Simulation summary

## Y2LuLaO6 in Pm, #6, uniaxial strain ∥ [100]: +1%
r²SCAN results
remark: without LO-TO splitting
maximum zone-center phonon frequency (no LO-TO splitting): 585 cm⁻¹

## Sn2LaSb in P4/mmm, #123
MACE-MPA-0 (machine-learned potential) results
remark: without LO-TO splitting
maximum zone-center phonon frequency (no LO-TO splitting): 116 cm⁻¹

## Cd2RbBO3Br2 in R32, #155
r2SCAN+D4 results
remark: without LO-TO splitting
maximum zone-center phonon frequency (no LO-TO splitting): 1243 cm⁻¹

## monoclinic copper germanium sulfide, uniaxial strain ∥ [001]: +1.6%
GGA-PBEsol results
remark: without LO-TO splitting
maximum zone-center phonon frequency (no LO-TO splitting): 386 cm⁻¹

## AgW4 in I4/mmm, #139
GGA-PBEsol results
remark: without LO-TO splitting
maximum zone-center phonon frequency (no LO-TO splitting): 215 cm⁻¹

## indium nitride, uniaxial ε_[11-20] = -2.4%, ε⊥ = 0
PET-MAD-S 1.6 (machine-learned potential) results
remark: without LO-TO splitting
maximum zone-center phonon frequency (no LO-TO splitting): 590 cm⁻¹
experiment: InN (F-43m): highest zone-centre phonon = 457 cm⁻¹ (film, Raman scattering)

## La2RhNiB2N2 in P-4m2
GGA-PBEsol results
remark: without LO-TO splitting
maximum zone-center phonon frequency (no LO-TO splitting): 986 cm⁻¹

## ZrSi2C3 in Pmm2, #25
PET-OMAD-S (machine-learned potential) results
remark: without LO-TO splitting
maximum zone-center phonon frequency (no LO-TO splitting): 790 cm⁻¹

## K2Cs2OBr2 in I4/mmm, #139
r²SCAN results
remark: without LO-TO splitting
maximum zone-center phonon frequency (no LO-TO splitting): 255 cm⁻¹

## sulfur dioxide in Aea2, #41, at a pressure of 3 GPa
DFT-LDA results
remark: without LO-TO splitting
maximum zone-center phonon frequency (no LO-TO splitting): 1215 cm⁻¹
experiment: SO2 (Aea2) at ambient pressure: highest zone-centre phonon = 1322 cm⁻¹ (infrared absorption)

## GaAl5N6 in P31m
r²SCAN results
remark: without LO-TO splitting
maximum zone-center phonon frequency (no LO-TO splitting): 738 cm⁻¹

## SnTiS2Te2 in P3m1, #156, in the ZrSnS2Te2 lattice
rVV10 results
remark: without LO-TO splitting
maximum zone-center phonon frequency (no LO-TO splitting): 280 cm⁻¹